Calculations on HfWTi2O8 (Imm2) with r2SCAN meta-GGA yield a lattice parameter along the a axis of 6.589 Å, a lattice parameter b of 6.676 Å, a c-axis length of 6.123 Å, a ρ of 7.226 g cm⁻³, a mean nearest-neighbor separation of 1.980 Å and a shortest Ti–X distance (X in the first shell) of 1.964 Å.
When unstrained SiC (3C, F-43m) is measured, the smallest direct gap is 6.0 eV (298 K). Calculations on 3C-SiC (F-43m) (+1% biaxial strain in the (001) plane) with GW (G0W0@PBE) yield a calculated smallest valence-to-conduction band gap at the same k-point of 5.567 eV.
Calculations on Al3 As1 Ga3 P5 (P3m1) ((0001) plane strained biaxially by +1%) with rSCAN (remark: doubtful) yield an electron effective mass of 0.32 m0.
Calculations on Co2 Fe3 Mn1 (Cmmm) with DFT (PBE) yield a DOS within ~0.2 eV of EF of 0.760 states/eV per atom, a spin polarization near the Fermi level of 27.16 % and a maximum local spin moment of 2.662 μ_B.
Calculations on Bi1 K2 O6 Ta1 (P4/mmm) (cell parameters taken from K₂TaNbO₆) with r2SCAN meta-GGA yield a DOS within ~0.2 eV of EF of 0.069 states/eV per atom.
Calculations on Ba1 O3 Re1 (Pm3̄m) with MACE-MPA-0 (machine-learned potential) yield an average volume per atom of 13.5 Å³ per atom.
Calculations on HgZnSe2 (P-3m1) with r²SCAN+D3(BJ) (remark: doubtful: it includes the strain energy of another functional's geometry) yield a formation energy per atom of -0.36 eV per atom.
With rev-vdW-DF2, we obtain for Ge2 Sc2 Te5 (P3̄m1) (uniaxial strain ε = -1.5% along [11̄00]) an energy relative to the unstrained structure of 1.407 meV atom⁻¹ and a tension-positive uniaxial stress of -1.038 GPa.
With DFT (PBEsol), we obtain for Co2 Rh1 Ru1 (Cmmm) ((001) plane strained biaxially by -0.8%) a total magnetic moment per atom of 0.47 Bohr magnetons per atom.
Calculations on Cu3 P1 S4 (Pm) with DFT-LDA yield a formation energy per atom of -0.34 eV per atom.
As measured, unstrained As1 Ga1 (zincblende, F-43m) has a band gap of 1.4 eV. Calculations on As1 Ga1 (under biaxial strain of +2% in the (110) plane, other dimensions fixed) with PW91+SOC (remark: doubtful: the gap is so narrow that the bands may be crossed or inverted) yield a calculated electronic band gap of 0.04 eV.
With r²SCAN+rVV10, we obtain for O16 Si3 Sn9 (C222) an electron effective mass of 0.49 m0.
When ZnGeN2 (Pna21) is measured, the volume is 11.40 Å³/atom (diffraction). With RPBE, we obtain for ZnGeN2 (R3m) an average volume per atom of 12.4 Å³ per atom.
Calculations on Al2 As1 Ga4 P5 (Pmm2) (uniaxial strain ε = -1% along [010]) with PBE0@PBE yield a calculated electronic band gap of 2.66 eV.
Calculations on rocksalt YAs (Fm3̄m) (at 4.5 GPa) with PET-OMAD-S (machine-learned potential) (remark: without LO-TO splitting) yield a highest optical phonon frequency at Γ of 201 cm⁻¹.
Calculations on Cl3 Cu4 I1 (P4̄3m) (under biaxial strain of -3% in the (111) plane, other dimensions fixed) with optB88-vdW yield a directional harmonic mean hole mass ⟨1/mh*⟩⁻¹ of 0.691 m0, an energy relative to the unstrained structure of 15.08 meV atom⁻¹ and an average in-plane stress (tensile positive) of -3.409 GPa.
Calculations on LaCu2 (P6/mmm) (at 6 GPa) with LDA+SOC yield a DOS within ~0.2 eV of EF of 0.605 states/eV per atom and an average electron speed at the Fermi level of 5.271 10⁵ m/s.
Calculations on TaCuIrCo (Pmmm) with DFT (PBE) yield an average electron speed at the Fermi level of 4.312 10⁵ m/s.
With DFT (PBE), we obtain for Zr3GeO8 (Immm) (-2% uniaxial strain along [010]) a lattice parameter along the a axis of 6.426 Å, a lattice parameter b of 6.652 Å, a c-axis length of 6.781 Å, a ρ of 5.434 g cm⁻³, a mean nearest-neighbor separation of 1.996 Å and a shortest Zr–X distance (X in the first shell) of 2.051 Å.
When Al1 N1 (F-43m) is measured, the smallest direct gap is 5.93 eV (film, spectroscopic ellipsometry). With HSE06 hybrid DFT, we obtain for Al1 N1 (P6₃/mmc) (NiAs-type input structure) a calculated smallest valence-to-conduction band gap at the same k-point of 6.525 eV.
Calculations on cubic Ag₂O (Pn3̄m) (under biaxial strain of -1.5% in the (001) plane, other dimensions fixed) with SCAN yield an energy relative to the unstrained structure of 5.714 meV atom⁻¹ and an average in-plane stress (tensile positive) of -3.005 GPa.
With r2SCAN meta-GGA, we obtain for Ag2 Cu1 Sn1 (Pm) a DOS within ~0.2 eV of EF of 0.259 states/eV per atom.
With r2SCAN meta-GGA, we obtain for Pt1 W1 (P4/mmm) (remark: without LO-TO splitting) a highest optical phonon frequency at Γ of 165 cm⁻¹.
Calculations on C3 Hf2 W2 (R3̄m) with DFT (PBE) yield a lowest zone-centre optic mode frequency (negative when imaginary) of 47.57 cm⁻¹.